First-principles data

Task: estimate the GGA-PBEsol result for rock-salt VC [Fm-3m] (+1% biaxial strain in the (001) plane).
Answer: lowest optical phonon at the zone centre (negative if imaginary) 540.2 cm⁻¹

Task: estimate the GGA-PBEsol result for palladium metaarsenate [P-31m].
Answer: volume 10.5 Å³ per atom

Task: estimate the r²SCAN result for In6AlGaS8 [Amm2].
Answer: calculated band gap 0.97 eV

Task: estimate the GGA-PBE result for In2AlN3 [P3m1] (under biaxial strain of +2% in the (0001) plane).
Answer: calculated band gap 0.35 eV

Q: What does MACE-MPA-0 (machine-learned potential) give for Ta3Mo3N4 [P4mm] (under +4.5% shear between [001] and [110])?
A: The energy relative to the unstrained cell is 4.630 meV/atom and the shear stress is 2.834 GPa.

Q: What does GFN1-xTB (tight binding) give for GeSi5C6 [P31m] (+1% biaxial strain in the (10-10) plane)?
A: The mean electron mass is 0.52 electron masses.

Q: What does r²SCAN+rVV10 give for Pt3PdGe2Si2 [Pm]?
A: The density of states within about 0.2 eV of the Fermi level is 0.247 states/eV per atom.

Task: estimate the r²SCAN result for tribasic sodium phosphate [I-42m].
Answer: mean electron mass 0.51 electron masses

Q: What does GFN1-xTB (tight binding) give for w-boron nitride [P63mc] (uniaxial [1-100] strain of +1.2%)?
A: The mean electron mass is 1.09 electron masses.

Task: estimate the LDA result for AgCrSeTe [R3m].
Answer: energy of formation -0.13 eV per atom

Task: estimate the GGA-PBE result for HgZnSn2O6 [R3] (under biaxial strain of +1.2% in the (0001) plane).
Answer: strain normal to the (0001) plane -1.058 %

Q: What does PBE+D3(BJ) give for GaAl3O6 [R3]?
A: The calculated smallest direct gap is 4.975 eV.
When GaAl3O6 (alloy, R-3c) is measured, the band gap is 7.88 eV (film, XPS energy-loss onset).

Task: estimate the r²SCAN result for OsPt2Ni [P4/mmm].
Answer: calculated band gap 0.00 eV

Q: What does GGA-PBEsol give for InGa5Al2N8 [I-4m2] (under biaxial strain of +0.5% in the (001) plane)?
A: The strain normal to the (001) plane is -0.562 %.

Task: estimate the GGA-PBE result for GaAl2P3 [Cc] (under biaxial strain of +3.6% in the (010) plane).
Answer: volume 22.0 Å³ per atom

Q: What does LDA give for ordered InP0.5Sb0.5 [P3m1] (under biaxial strain of -0.5% in the (0001) plane)?
A: The density of states within about 0.2 eV of the Fermi level is 0.055 states/eV per atom, the energy relative to the unstrained cell is 0.507 meV/atom and the mean in-plane stress, positive in tension is -0.572 GPa.